{"formula": "tantalum titanium silicide TaTi3Si4", "sg": "Pm", "xc": "DFT (PBEsol)", "V/N [Å³ per atom]": 14.6}
{"formula": "kesterite-type Cu2ZnSiTe4", "xc": "PET-OMat-S (machine-learned potential)", "V/N [Å³ per atom]": 27.2}
{"formula": "In2PSb", "sg": "I-42d", "xc": "optB88-vdW", "V/N [Å³ per atom]": 31.5}
{"formula": "intermetallic V2PdCu", "sg": "P4/mmm", "xc": "SG4", "V/N [Å³ per atom]": 13.0}
{"formula": "intermetallic CaAg5In", "sg": "I-4m2", "xc": "PET-OMAD-S (machine-learned potential)", "V/N [Å³ per atom]": 19.5}
{"formula": "silver magnesium zinc arsenide Ag2MgZnAs2", "sg": "P-4m2", "xc": "hybrid DFT (HSE06)", "V/N [Å³ per atom]": 20.3}
{"formula": "intermetallic ZrMoAl6", "sg": "P4/mmm", "xc": "BEEF-vdW", "V/N [Å³ per atom]": 16.3}
{"formula": "thallium zirconium fluoride Tl2ZrF6", "sg": "P-3m1", "xc": "DFT (r2SCAN)", "V/N [Å³ per atom]": 17.3}
{"formula": "intermetallic Pd5PtAg2", "sg": "P2/m", "xc": "EAM (force field)", "V/N [Å³ per atom]": 15.2}
{"formula": "intermetallic TaVAl", "sg": "Imma", "xc": "MACE-MPA-0 (machine-learned potential)", "V/N [Å³ per atom]": 15.7}
{"formula": "potassium cadmium indium selenide KCd2InSe4", "sg": "I-42m", "case": "+3% biaxial strain parallel to (001)", "xc": "DFT (r2SCAN)", "V/N [Å³ per atom]": 30.0}
{"formula": "titanium rhodium platinum germanide Ti2RhPtGe2", "sg": "P-6m2", "xc": "DFT (PBEsol)", "V/N [Å³ per atom]": 14.7}
{"formula": "ReAgF6", "sg": "R-3", "xc": "WC", "V/N [Å³ per atom]": 13.9}
{"formula": "Sc2Se2Te", "sg": "Immm", "xc": "PET-OMAD-S (machine-learned potential)", "V/N [Å³ per atom]": 25.7}
{"formula": "intermetallic MgLuScIn", "sg": "F-43m", "xc": "SG4", "V/N [Å³ per atom]": 23.0}
{"formula": "intermetallic RhAl5", "sg": "I4/mcm", "xc": "hybrid DFT (HSE06)", "V/N [Å³ per atom]": 16.4}
{"formula": "Cd5SSe4", "sg": "R3m", "xc": "DFT (PBEsol)", "V/N [Å³ per atom]": 27.4}
{"formula": "lanthanum copper sulfide LaCuS2", "sg": "P3m1", "xc": "DFT (r2SCAN)", "V/N [Å³ per atom]": 22.8, "experimental value": "LaCuS2 (P21/c): volume 20.86 Å³/atom (diffraction)"}
{"formula": "LaNaOSe", "sg": "P4/nmm", "xc": "DFT (r2SCAN)", "V/N [Å³ per atom]": 21.3}
{"formula": "intermetallic Ca2AgAl7", "sg": "P4mm", "xc": "PET-OMAD-S (machine-learned potential)", "V/N [Å³ per atom]": 20.4}
{"formula": "K3LuTa2O8", "sg": "P-3m1", "xc": "SevenNet-0 (machine-learned potential)", "V/N [Å³ per atom]": 18.0}
{"formula": "NiCoSi2", "sg": "P21", "xc": "DFT (PBEsol)", "V/N [Å³ per atom]": 10.8}
{"formula": "NiAs-type aluminium phosphide", "case": "at a pressure of 4 GPa", "xc": "DFT (PBEsol)", "V/N [Å³ per atom]": 15.4}
{"formula": "cubic indium(III) nitride", "case": "-1.6% biaxial strain parallel to (001)", "xc": "SCAN0", "V/N [Å³ per atom]": 15.0, "experimental value": "unstrained InN (P63mc): volume 15.39 Å³/atom (diffraction)"}